Bi2Sr4O in I4/mmm, No. 139 by GGA-PBE -> polycrystalline shear modulus in the Voigt-Reuss-Hill approximation 25.14 GPa, E_Hill 61.81 GPa, stiffness matrix element C11 78.17 GPa, stiffness matrix element C12 19.31 GPa, stiffness matrix element C13 20.66 GPa
AlGaScN3 in P3m1, No. 156 by MACE-MPA-0+D3(BJ) (machine-learned potential) -> polycrystalline shear modulus in the Voigt-Reuss-Hill approximation 123.4 GPa, E_Hill 315.3 GPa, stiffness matrix element C11 447.3 GPa, stiffness matrix element C12 156.8 GPa, stiffness matrix element C13 111.1 GPa, stiffness matrix element C33 476.8 GPa
AgNi4Co3 in P2/m, No. 10 by EAM (force field) -> polycrystalline shear modulus in the Voigt-Reuss-Hill approximation 54.07 GPa, E_Hill 144.5 GPa, Poisson's ratio (Voigt–Reuss–Hill average) 0.336, polycrystalline longitudinal sound velocity 4.925 km s⁻¹, transverse elastic wave velocity in the polycrystal 2.445 km s⁻¹, elastic Debye temperature θD 357.6 K
Ge by WC -> polycrystalline shear modulus in the Voigt-Reuss-Hill approximation 46.34 GPa, E_Hill 113.3 GPa, stiffness matrix element C11 114.0 GPa, stiffness matrix element C12 45.12 GPa, stiffness matrix element C44 56.53 GPa, Poisson's ratio (Voigt–Reuss–Hill average) 0.223 [experiment: shear modulus 56.46 GPa, Young's modulus 138 GPa, C11 129.2 GPa (single crystal, 293 K, ultrasonic), C12 47.7 GPa (diamond, single crystal), C44 68 GPa (single crystal, 298 K, adiabatic), Poisson's ratio 0.207 (isotropic average of measured elastic constants)]
AlGa3InSb5 in R3m, No. 160 by GGA-PBE -> polycrystalline shear modulus in the Voigt-Reuss-Hill approximation 25.28 GPa, E_Hill 63.50 GPa, stiffness matrix element C11 79.93 GPa, stiffness matrix element C12 26.98 GPa, stiffness matrix element C13 22.41 GPa, stiffness matrix element C33 87.10 GPa
Ga2NP in Pmc21, No. 26 by PET-MAD-S 1.6 (machine-learned potential) -> polycrystalline shear modulus in the Voigt-Reuss-Hill approximation 69.26 GPa, E_Hill 174.0 GPa, Poisson's ratio (Voigt–Reuss–Hill average) 0.256, empirically estimated Vickers hardness 10.46 GPa, polycrystalline longitudinal sound velocity 6.515 km s⁻¹, transverse elastic wave velocity in the polycrystal 3.730 km s⁻¹
MnFeCo3Pt3 in P4mm by PET-OMat-S (machine-learned potential) -> polycrystalline shear modulus in the Voigt-Reuss-Hill approximation 85.02 GPa, E_Hill 209.1 GPa, stiffness matrix element C11 190.1 GPa, stiffness matrix element C12 80.56 GPa, stiffness matrix element C13 104.8 GPa, stiffness matrix element C33 206.0 GPa
BN in P-6m2 by rev-vdW-DF2 -> polycrystalline shear modulus in the Voigt-Reuss-Hill approximation 95.62 GPa, E_Hill 233.8 GPa, stiffness matrix element C11 885.2 GPa, stiffness matrix element C12 200.8 GPa, stiffness matrix element C13 0.40 GPa [experiment: BN (cubic, F-43m): shear modulus 405 GPa (polycrystal, 298 K, binderless sintered, grain size 2-12 um); BN (hexagonal, P63/mmc): Young's modulus 33.9 GPa (ceramic, 296 K, hot-pressed, anisotropic, perpendicular direction)]
double perovskite LiSr2ReO6 in Fm-3m by MACE-MPA-0 (machine-learned potential) -> polycrystalline shear modulus in the Voigt-Reuss-Hill approximation 47.90 GPa, E_Hill 122.7 GPa, stiffness matrix element C11 136.5 GPa, stiffness matrix element C12 71.71 GPa, stiffness matrix element C44 62.24 GPa, Poisson's ratio (Voigt–Reuss–Hill average) 0.281
NbZr3Hf2N6 in P3m1, No. 156 by PET-OMAD-S (machine-learned potential) -> polycrystalline shear modulus in the Voigt-Reuss-Hill approximation 144.2 GPa, E_Hill 361.6 GPa, stiffness matrix element C11 446.4 GPa, stiffness matrix element C12 154.2 GPa, stiffness matrix element C13 136.8 GPa, stiffness matrix element C33 456.6 GPa
ordered Sn0.125Ge0.125Si0.75 in R3m, No. 160 by GGA-PBE -> polycrystalline shear modulus in the Voigt-Reuss-Hill approximation 51.99 GPa, E_Hill 126.8 GPa, stiffness matrix element C11 150.8 GPa, stiffness matrix element C12 41.59 GPa, stiffness matrix element C13 33.77 GPa
FeCoNiPb in F-43m by EAM (force field) -> polycrystalline shear modulus in the Voigt-Reuss-Hill approximation 4.72 GPa, E_Hill 13.98 GPa, stiffness matrix element C11 127.4 GPa, stiffness matrix element C12 126.4 GPa, stiffness matrix element C44 13.35 GPa, Poisson's ratio (Voigt–Reuss–Hill average) 0.482
TiHfSi3Ge in Cm, No. 8 by PET-OMat-S (machine-learned potential) -> polycrystalline shear modulus in the Voigt-Reuss-Hill approximation 80.19 GPa, E_Hill 197.2 GPa, Poisson's ratio (Voigt–Reuss–Hill average) 0.230, polycrystalline longitudinal sound velocity 5.840 km s⁻¹, transverse elastic wave velocity in the polycrystal 3.459 km s⁻¹, elastic Debye temperature θD 454.4 K
Mn4GeS8 in F-43m by PET-OMat-S (machine-learned potential) -> polycrystalline shear modulus in the Voigt-Reuss-Hill approximation 37.28 GPa, E_Hill 100.2 GPa, stiffness matrix element C11 158.0 GPa, stiffness matrix element C12 77.96 GPa, stiffness matrix element C13 84.80 GPa, stiffness matrix element C33 149.9 GPa
Ca3AsSb in Pmm2, No. 25 by LAK -> polycrystalline shear modulus in the Voigt-Reuss-Hill approximation 16.69 GPa, E_Hill 42.45 GPa, Poisson's ratio (Voigt–Reuss–Hill average) 0.272, polycrystalline longitudinal sound velocity 4.336 km s⁻¹, transverse elastic wave velocity in the polycrystal 2.427 km s⁻¹
ordered Sn0.25Si0.75 in P-4m2, No. 115 by GGA-PBE -> polycrystalline shear modulus in the Voigt-Reuss-Hill approximation 48.28 GPa, E_Hill 117.1 GPa, stiffness matrix element C11 139.4 GPa, stiffness matrix element C12 20.96 GPa, stiffness matrix element C13 43.29 GPa
NiIr3Si4 in R3, No. 146 by PET-OMat-S (machine-learned potential) -> polycrystalline shear modulus in the Voigt-Reuss-Hill approximation 60.52 GPa, E_Hill 166.3 GPa, stiffness matrix element C11 332.7 GPa, stiffness matrix element C12 180.3 GPa, stiffness matrix element C13 163.3 GPa, stiffness matrix element C33 308.2 GPa
InNiZr2Cd in Cmmm, No. 65 by PET-OMat-S (machine-learned potential) -> polycrystalline shear modulus in the Voigt-Reuss-Hill approximation 44.49 GPa, E_Hill 115.5 GPa, Poisson's ratio (Voigt–Reuss–Hill average) 0.298, polycrystalline longitudinal sound velocity 4.456 km s⁻¹, transverse elastic wave velocity in the polycrystal 2.392 km s⁻¹, elastic Debye temperature θD 292.9 K
Li2InAlSe4 in I-4 by PET-MAD-S 1.6 (machine-learned potential) -> polycrystalline shear modulus in the Voigt-Reuss-Hill approximation 17.60 GPa, E_Hill 45.37 GPa, stiffness matrix element C11 49.70 GPa, stiffness matrix element C12 24.07 GPa, stiffness matrix element C13 30.84 GPa, stiffness matrix element C33 53.04 GPa
Ni3IrSi8 in P4/mmm, No. 123 by MACE-MPA-0 (machine-learned potential) -> polycrystalline shear modulus in the Voigt-Reuss-Hill approximation 45.88 GPa, E_Hill 126.2 GPa, stiffness matrix element C11 226.5 GPa, stiffness matrix element C12 128.3 GPa, stiffness matrix element C13 147.1 GPa, stiffness matrix element C33 226.3 GPa
Ga2LuAlO6 in R3 by MACE-MPA-0 (machine-learned potential) -> polycrystalline shear modulus in the Voigt-Reuss-Hill approximation 76.91 GPa, E_Hill 201.5 GPa, stiffness matrix element C11 325.6 GPa, stiffness matrix element C12 162.1 GPa, stiffness matrix element C13 100.2 GPa, stiffness matrix element C33 246.9 GPa
ZnCdCa2O4 in Cm, No. 8 by MACE-MPA-0 (machine-learned potential) -> polycrystalline shear modulus in the Voigt-Reuss-Hill approximation 25.49 GPa, E_Hill 69.42 GPa, Poisson's ratio (Voigt–Reuss–Hill average) 0.362, polycrystalline longitudinal sound velocity 5.266 km s⁻¹, transverse elastic wave velocity in the polycrystal 2.452 km s⁻¹, elastic Debye temperature θD 327.9 K
Hg2SeTe in P3m1 by Stillinger-Weber (force field) -> polycrystalline shear modulus in the Voigt-Reuss-Hill approximation 16.06 GPa, E_Hill 43.20 GPa, stiffness matrix element C11 68.80 GPa, stiffness matrix element C12 36.85 GPa, stiffness matrix element C13 33.37 GPa, stiffness matrix element C33 72.77 GPa
VScLiS4 in P2/m, No. 10 by SevenNet-l3i5 (machine-learned potential) -> polycrystalline shear modulus in the Voigt-Reuss-Hill approximation 15.60 GPa, E_Hill 40.70 GPa, Poisson's ratio (Voigt–Reuss–Hill average) 0.305, polycrystalline longitudinal sound velocity 4.397 km s⁻¹, transverse elastic wave velocity in the polycrystal 2.330 km s⁻¹, elastic Debye temperature θD 290.1 K
GaAlP2 in P-4m2 by DFT-LDA -> polycrystalline shear modulus in the Voigt-Reuss-Hill approximation 49.81 GPa, E_Hill 126.4 GPa, stiffness matrix element C11 167.4 GPa, stiffness matrix element C12 38.35 GPa, stiffness matrix element C13 68.22 GPa
ordered Ga0.75Al0.25As in P3m1, No. 156 by GGA-PBE -> polycrystalline shear modulus in the Voigt-Reuss-Hill approximation 39.57 GPa, E_Hill 97.99 GPa, stiffness matrix element C11 120.9 GPa, stiffness matrix element C12 39.48 GPa, stiffness matrix element C13 25.27 GPa
ordered Ta0.5Nb0.5N in P321, No. 150 by SevenNet-l3i5 (machine-learned potential) -> polycrystalline shear modulus in the Voigt-Reuss-Hill approximation 121.0 GPa, E_Hill 315.8 GPa, stiffness matrix element C11 387.1 GPa, stiffness matrix element C12 230.4 GPa, stiffness matrix element C13 161.4 GPa, stiffness matrix element C33 557.2 GPa
cubic BaZrO3 in Pm-3m by GGA-PBE -> polycrystalline shear modulus in the Voigt-Reuss-Hill approximation 91.85 GPa, E_Hill 228.8 GPa, stiffness matrix element C11 291.0 GPa, stiffness matrix element C12 78.96 GPa, stiffness matrix element C44 83.45 GPa [experiment: shear modulus 103 GPa (cubic perovskite), Young's modulus 243 GPa]
epsilon-GaTe by rev-vdW-DF2 -> polycrystalline shear modulus in the Voigt-Reuss-Hill approximation 15.40 GPa, E_Hill 38.22 GPa, stiffness matrix element C11 67.79 GPa, stiffness matrix element C12 20.05 GPa, stiffness matrix element C13 9.96 GPa
HgZnTe2 in R3m by Stillinger-Weber (force field) -> polycrystalline shear modulus in the Voigt-Reuss-Hill approximation 17.08 GPa, E_Hill 45.81 GPa, stiffness matrix element C11 78.08 GPa, stiffness matrix element C12 38.25 GPa, stiffness matrix element C13 32.88 GPa, stiffness matrix element C33 69.32 GPa
CrZnSi in C2, No. 5 by SevenNet-l3i5 (machine-learned potential) -> polycrystalline shear modulus in the Voigt-Reuss-Hill approximation 40.92 GPa, E_Hill 110.5 GPa
Co2RuTa in P4/mmm, No. 123 by PET-OMat-S (machine-learned potential) -> polycrystalline shear modulus in the Voigt-Reuss-Hill approximation 118.2 GPa, E_Hill 303.9 GPa, stiffness matrix element C11 336.0 GPa, stiffness matrix element C12 217.6 GPa, stiffness matrix element C13 168.9 GPa, stiffness matrix element C33 339.8 GPa